DFT-PBEsol run on tetragonal hafnium silicon selenide in #129, ε_biax = +2% in the (001) plane finished: volume = 18.0 Å^3/atom; vs observed: unstrained HfSiSe (P4/nmm): volume 18.27 Å³/atom (diffraction)
PBE+D3(BJ) run on tetragonal baria in #129 finished: volume = 20.3 Å^3/atom
rigid-ion Morse (force field) run on GeSi3O8 in P3, -1.5% biaxial strain in the (0001) plane finished: volume = 17.2 Å^3/atom
PW91 run on Mo in Im-3m finished: volume = 15.8 Å^3/atom; vs observed: volume 15.59 Å³/atom (diffraction)
PBE+D3(BJ) run on GeSbSe in Pnna finished: volume = 28.8 Å^3/atom
MACE-MPA-0 (machine-learned potential) run on delta-Ni2Al3 finished: volume = 13.9 Å^3/atom
PET-OMAD-S (machine-learned potential) run on trigonal ordered Hf1.5Ti0.5AlC in #164 finished: volume = 15.6 Å^3/atom
DFT-PBE run on rhombohedral ordered InP0.2As0.4Sb0.4 in #160, ε_biax = -1% in the (0001) plane finished: volume = 31.2 Å^3/atom
PBE+D3(BJ) run on Hf3Se5Te in P3m1 finished: volume = 24.9 Å^3/atom
PBE+D2 run on hexagonal AlBNP in #187 finished: volume = 13.9 Å^3/atom
vdW-DF-C09 run on monoclinic HfWN in #8 finished: volume = 13.4 Å^3/atom
MACE-MPA-0 (machine-learned potential) run on trigonal NiIn2 in #164 finished: volume = 20.3 Å^3/atom
DFT-PBEsol run on CoGe2 in Cmce finished: volume = 14.0 Å^3/atom
DFT-PBE run on orthorhombic Hf2N2O in #36 finished: volume = 20.3 Å^3/atom
r2SCAN+D4 run on tetragonal silver indium ditelluride in #115 finished: volume = 33.6 Å^3/atom; vs observed: AgInTe2 (I-42d): volume 33.02 Å³/atom (diffraction)
DFT-PBE run on B3 magnesium telluride, under an applied pressure of 3 GPa finished: volume = 32.0 Å^3/atom; vs observed: MgTe (P63mc) at ambient pressure: volume 32.42 Å³/atom (diffraction)
rigid-ion Morse (force field) run on wurtzite magnesium monoxide in #186, ε_[11-20] = +0.8%, uniaxial finished: volume = 12.1 Å^3/atom; vs observed: unstrained MgO (Fm-3m): volume 9.34 Å³/atom (diffraction)
DFT (LDA) run on rhombohedral Mg2AsBr in #160 finished: volume = 27.3 Å^3/atom
DFT (LDA) run on rock-salt YSe in Fm-3m finished: volume = 22.5 Å^3/atom; vs observed: volume 23.19 Å³/atom (diffraction)
rigid-ion Morse (force field) run on Li8TiO6 in P63cm finished: volume = 9.8 Å^3/atom
EAM (force field) run on hexagonal NiCu9 in #187 finished: volume = 11.8 Å^3/atom
PET-MAD-S 1.6 (machine-learned potential) run on LiAg3Cl4 in C2/m, -1.5% biaxial strain in the (001) plane finished: volume = 20.2 Å^3/atom
PET-OMat-S (machine-learned potential) run on cubic diyttrium tricarbide in #220, ε_[111] = -1%, uniaxial finished: volume = 14.0 Å^3/atom
PET-OMat-S (machine-learned potential) run on orthorhombic AgPd2Au in #65 finished: volume = 16.6 Å^3/atom
PET-OMat-S (machine-learned potential) run on tetragonal CuSiN2 in #122, under an applied pressure of 2.5 GPa finished: volume = 10.1 Å^3/atom
DFT-PBE run on rhombohedral magnesium aluminium oxide in #160 finished: volume = 9.7 Å^3/atom; vs observed: MgAl2O4 (Fd-3m): volume 9.42 Å³/atom (diffraction)
DFT-PBEsol run on orthorhombic LiBiZr2Se6 in #25, under an applied pressure of 0.5 GPa finished: volume = 28.1 Å^3/atom
Tersoff (force field) run on monoclinic ordered Si0.5Ge0.5 in #8 finished: volume = 21.3 Å^3/atom
DFT-PBE run on monoclinic Mn3Ni3Sn2 in #6, ε_[100] = +1.2%, uniaxial finished: volume = 14.3 Å^3/atom
MACE-MPA-0 (machine-learned potential) run on tetragonal BaRu2P2 in #139 finished: volume = 20.3 Å^3/atom
DFT (LDA) run on orthorhombic ordered Ba0.5Sr0.5ZrO3 in #25, ε_[001] = -2.4%, uniaxial finished: volume = 13.9 Å^3/atom
DFT-PBEsol run on Au7Cu in C2/m, +2% biaxial strain in the (100) plane finished: volume = 16.9 Å^3/atom